Calculated properties

ZnMgPtSb (space group F-43m); DFT (LDA); density of states within about 0.2 eV of the Fermi level: 0.444 states/eV per atom; mean Fermi velocity: 7.663 10⁵ m/s
ScRhZn4 (space group F-43m), +2.4% uniaxial strain along [001]; DFT-PBEsol; energy relative to the unstrained cell: 5.254 meV/atom; uniaxial stress, positive in tension: 4.910 GPa
Hg3SSe2 (space group P3m1); Stillinger-Weber (force field); volume: 27 Å³/atom
AgLaY (space group Cmcm); rev-vdW-DF2 (remark: doubtful: it includes the strain energy of another functional's geometry); formation energy: -0.2 eV/atom
Hf2ZrTiO8 (space group Cmm2); DFT (r2SCAN); formation energy: -3.6 eV/atom
Sn2Si5C (space group Cmm2); DFT-PBEsol; volume: 20 Å³/atom
Ba3Cr2S6 (space group I4/mmm); hybrid DFT (HSE06); largest spin moment on one atom: 2.862 μB; density of states within about 0.4 eV of the Fermi level: 0.046 states/eV per atom; spin polarisation near the Fermi level: 26.15 %
CsPbBiCl6 (space group P312); hybrid DFT (HSE06); theoretical smallest direct gap: 4.455 eV
LaCuGa6 (space group P4/mmm), in the unit cell of LaAgGa6; DFT (r2SCAN); density of states within about 0.2 eV of the Fermi level: 0.234 states/eV per atom
Al3InSi2S2 (space group C2); GW (G₀W₀@PBE); theoretical band gap: 1.8 eV
TaPd2 (space group Cmcm), +1.6% equibiaxial strain in (001); DFT (LDA); density of states within about 0.2 eV of the Fermi level: 0.875 states/eV per atom; energy relative to the unstrained cell: 8.779 meV/atom; mean in-plane stress, positive in tension: 4.492 GPa
LaV2CoIr (space group Cmcm); DFT (r2SCAN); volume: 18 Å³/atom
CdTe, -2% equibiaxial strain in (111); PBEsol on HSE06 bands + spin-orbit coupling; electron mobility at 300 K (mean over directions): 1226 cm²/(V s); electron mobility at 300 K (in the strained plane, on average): 1209 cm²/(V s); electron mobility at 300 K (normal to the strained plane): 1261 cm²/(V s); hole mobility at 300 K (mean over directions): 171.3 cm²/(V s); hole mobility at 300 K (in the strained plane, on average): 220.1 cm²/(V s); hole mobility at 300 K (normal to the strained plane): 73.69 cm²/(V s) [measured: unstrained CdTe (zinc blende, F-43m): hole mobility = 100 cm²/(V s) (approximate); unstrained CdTe (zincblende, F-43m): electron mobility = 1100 cm²/(V s)]
Zr2NTe (space group P63/mmc); PET-MAD-S 1.6 (machine-learned potential); volume: 18 Å³/atom
Ca3NAs (space group P63/mmc); DFT (r2SCAN) (remark: without LO-TO splitting); highest zone-center phonon: 641 cm-1
La3Al (space group Pm-3m); DFT-PBEsol; formation energy: -0.2 eV/atom
AlNbO4 (space group F-43m), at 4 GPa; hybrid DFT (HSE06); theoretical smallest direct gap: 6.638 eV
Cu2CdSiS4 (space group I-42m); hybrid DFT (HSE06); theoretical band gap: 2.3 eV [measured: Cu2CdSiS4 (orthorhombic, Pmn21): band gap = 2.45 eV]
WCoIr (space group Imm2); DFT-PBEsol; density of states within about 0.2 eV of the Fermi level: 1.055 states/eV per atom; mean Fermi velocity: 3.164 10⁵ m/s; spin polarisation near the Fermi level: -25.53 %; shear modulus (Hill average): 149.2 GPa; Young's modulus (Hill average): 387.3 GPa; largest spin moment on one atom: 0.784 μB
BaNi2Ti2O7 (space group I4/mmm); DFT-PBEsol (remark: not the ground state); formation energy: -2.3 eV/atom
β-MoSi2 (space group P6222); DFT (LDA); formation energy: -0.5 eV/atom [measured: MoSi2 (I4/mmm): formation enthalpy = -31.48 kcal/mol (298 K)]
CsAuSe (space group Cmcm); r2SCANh; theoretical smallest direct gap: 2.853 eV
AlBN2 (space group R3m), +1% biaxial strain in the (0001) plane; vdW-DF; theoretical smallest direct gap: 4.311 eV
chalcopyrite-type CuPN2, -2.4% axial strain in the [001] direction; DFT-PBEsol; energy relative to the unstrained cell: 3.645 meV/atom; uniaxial stress, positive in tension: -4.996 GPa
KHF2 (space group R-3m); r2SCAN+D3(BJ) (remark: without LO-TO splitting); highest zone-center phonon: 1383 cm-1 [measured: KHF2 (I4/mcm): highest zone-centre phonon = 1450 cm⁻¹ (infrared absorption between 90 and 293 K)]
HgSn3Te3Se (space group Amm2); MS-PBEl; theoretical band gap: 0.0 eV
ScPdCoIn (space group F-43m); PET-OMat-S (machine-learned potential); longitudinal speed of sound in a polycrystal: 4.614 km/s; transverse speed of sound in a polycrystal: 2.257 km/s; elastic Debye temperature: 295.5 K
La4CuGa (space group P4/mmm); DFT-PBEsol; density of states within about 0.2 eV of the Fermi level: 1.056 states/eV per atom; shear modulus (Hill average): 16.95 GPa; Young's modulus (Hill average): 43.25 GPa; elastic constant C11: 62.59 GPa; elastic constant C12: 39.12 GPa; elastic constant C13: 21.38 GPa
HfSSe (space group P21/m); evGW@r2SCAN; theoretical band gap: 2.0 eV
NaZnAsO4 (space group I-4), -1% axial strain in the [100] direction; DFT-PBEsol (remark: without LO-TO splitting); highest zone-center phonon: 809 cm-1
La2AuZn3 (space group Pmm2); hybrid DFT (HSE06); density of states within about 0.4 eV of the Fermi level: 0.677 states/eV per atom
BaGeSi (space group P-6m2); DFT-PBEsol; density of states within about 0.2 eV of the Fermi level: 0.538 states/eV per atom; Drude plasma energy (mean over directions): 4.351 eV; Drude plasma energy (in the basal plane): 4.885 eV; Drude plasma energy (along c): 3.012 eV; resistivity times mean free path, ρλ (mean over directions): 16.80 10⁻¹⁶ Ω m²; resistivity times mean free path, ρλ (in the basal plane): 13.77 10⁻¹⁶ Ω m²